NaCdAsO4 (Pnma): theory against experiment

### Volume
| source | value | notes |
|---|---|---|
| DFT-PBE | 14.33 Å³/atom | calculated |
| SevenNet-0 (machine-learned potential) | 14.44 Å³/atom | calculated |
| DFT (r2SCAN) | 13.69 Å³/atom | calculated |
| lab | 13.66 Å³/atom | 293 K, diffraction |